Simulation summary

SevenNet-0 (machine-learned potential) predicts that La₅As₄Bi (I4/mmm) has a bulk modulus B of 59 GPa.
MACE-MPA-0 (machine-learned potential) predicts that Al₂Ni₄La (I4/mmm) has a bulk modulus B of 108 GPa.
PET-OMat-S (machine-learned potential) predicts that Pb4AsSbBr2 (P2/m) has a bulk modulus B of 33 GPa.
PET-OMat-S (machine-learned potential) predicts that Ir3Co2 (Cmmm) has a bulk modulus B of 257 GPa.
MACE-MPA-0 (machine-learned potential) gives AgScTe₂ (P3m1) a bulk modulus B of 42 GPa.
GGA-PBEsol predicts that PuNaCO₅ (P6₃/mmc) has a bulk modulus B of 44 GPa.
MACE-MPA-0 (machine-learned potential) predicts that V3Co2Pt (P4/mmm) (on the lattice of V3Rh2Pt) has a bulk modulus B of 137 GPa.
SevenNet-0 (machine-learned potential) gives MoN (Pm3̄m) a bulk modulus B of 261 GPa. As measured, MoN (P63mc) has a bulk modulus of 360 GPa (polycrystal, ultrasonic velocities).